- HfZrO4 in I41/a: PET-MAD-S 1.6 (machine-learned potential) V/N 11.2 Å³ per atom
- orthorhombic Fe6Sn3SiGe2 in Immm, no. 71: DFT-LDA V/N 12.7 Å³ per atom
- wurtzite GaN in P63mc, -1.2% uniaxial strain along [1-100]: DFT (PBEsol) V/N 11.3 Å³ per atom; vs lab value: unstrained GaN (P63mc): volume = 11.52 Å³/atom (diffraction)
- tetragonal LaRu2Ge2 in I4/mmm, no. 139: r2SCAN meta-GGA V/N 18.8 Å³ per atom
- orthorhombic CaAg4P2 in Cmmm, no. 65, +1.6% (001) biaxial strain: HSE06 hybrid DFT V/N 18.9 Å³ per atom
- SbInF6 in R-3: DFT-LDA V/N 14.7 Å³ per atom
- Mg2Cd2HgTe5 in R3m: DFT (PBEsol) V/N 33.9 Å³ per atom
- tetragonal In3Ga2Al2P7 in I-4m2, no. 119: DFT (PBEsol) V/N 22.4 Å³ per atom